Calculated properties

crystal & functional & volume [Å³/atom] & experiment \\
\hline
zincblende GaP & PET-OMat (a learned potential that was trained on PBE), at its own relaxed structure and not DFT's & 21 & volume = 20.24 Å³/atom (diffraction) \\
ε-CoSi & PBE0 & 11 & - \\